- ordered Mg<sub>0.5</sub>Cd<sub>0.5</sub>S<sub>0.5</sub>Se<sub>0.5</sub> (P3m1): AM05 calculated smallest direct gap 1.549 eV
- alpha-quartz silicon(IV) oxide, at 1.5 GPa: LDA calculated smallest direct gap 6.135 eV; vs experiment: SiO2 (P42/mnm) at ambient pressure: optical gap 8.75 eV (single crystal, 290 K, optical absorption threshold)
- chalcopyrite MgSiN2 (I-42d), +0.5% uniaxial strain along [001]: HSE06@PBE calculated smallest direct gap 4.989 eV; vs experiment: MgSiN2 (Pna21): smallest direct gap 6.35 eV (film, optical transmittance)
- GeSi2O6 (C2): GW (G₀W₀@PBE) calculated smallest direct gap 7.654 eV
- GeSiC2 (P3m1), +2% biaxial strain in the (0001) plane, other dimensions held: HSE calculated smallest direct gap 4.138 eV
- SnHfSiO<sub>6</sub> (P2), +1% biaxial strain in the (001) plane: HSE06@PBE calculated smallest direct gap 5.052 eV
- ordered Mg<sub>0.5</sub>Cd<sub>0.5</sub>SnO<sub>3</sub> (R3), +2% biaxial strain in the (0001) plane, other dimensions held: r²SCAN calculated smallest direct gap 2.023 eV
- LiBiZr2Se6 (Pmm2), at 1 GPa: optB88-vdW calculated smallest direct gap 0.910 eV
- marshite (copper monoiodide): HSE calculated smallest direct gap 2.272 eV; vs experiment: band gap 2.95 eV (298 K)
- magnesium gallium oxide (MgGa<sub>2</sub>O<sub>4</sub>) (R3m): r²SCAN calculated smallest direct gap 3.247 eV
- TiRuTe (F-43m), +1.5% biaxial strain in the (111) plane: GGA-PBE calculated smallest direct gap 0.961 eV
- ordered InTa<sub>0.5</sub>Nb<sub>0.5</sub>P<sub>2</sub>Br<sub>2</sub>, freestanding sheet: HSE06@PBE calculated smallest direct gap 0.767 eV
- YScIn<sub>2</sub>N<sub>4</sub> (Cm), +2% biaxial strain in the (100) plane: GW (G₀W₀@PBE) calculated smallest direct gap 1.527 eV
- ordered Ge<sub>0.25</sub>Si<sub>0.75</sub> (P-4m2): AM05 calculated smallest direct gap 0.584 eV
- ordered In<sub>0.25</sub>Ga<sub>0.75</sub>N (Pmn2<sub>1</sub>): GGA-PBE calculated smallest direct gap 1.079 eV; vs experiment: In0.25Ga0.75N (alloy, wurtzite, P63mc): band gap 2.71 eV (film, spectroscopic ellipsometry)
- CuPt-ordered InP<sub>0.5</sub>As<sub>0.5</sub> (R3m): HSE03 calculated smallest direct gap 0.682 eV
- BaO (Fm-3m), on the lattice of SrO: HSE06@PBE calculated smallest direct gap 2.548 eV; vs experiment: unstrained BaO (NaCl type, Fm-3m): smallest direct gap 3.98 eV (single crystal, 2 K, direct gap at X point)
- LiNbO3-type manganese metatitanate, -3% biaxial strain in the (0001) plane: r²SCAN calculated smallest direct gap 1.417 eV
- wurtzite ZnSe (P63mc), +0.5% uniaxial strain along [0001]: HSE06@PBE calculated smallest direct gap 2.398 eV; vs experiment: unstrained ZnSe (wurtzite, P63mc): band gap 2.8 eV (300 K, direct)
- lutetium orthoniobate (LuNbO<sub>4</sub>) (P-4m2): HSE06@PBE calculated smallest direct gap 4.319 eV
- AlN (F-43m): HSE06@PBE calculated smallest direct gap 5.509 eV; vs experiment: AlN (F-43m): smallest direct gap 5.93 eV (film, spectroscopic ellipsometry)
- sinoite (disilicon dinitride oxide), -1% uniaxial strain along [100]: PBE0@PBE calculated smallest direct gap 7.442 eV
- InAl<sub>2</sub>N<sub>3</sub> (Cm), +3% biaxial strain in the (010) plane, other dimensions held: MS2 calculated smallest direct gap 1.375 eV
- SnPb<sub>2</sub>Se<sub>2</sub>Te (P3m1): GGA-PBEsol (remark: doubtful: the gap is so narrow that the bands may be crossed or inverted) calculated smallest direct gap 0.130 eV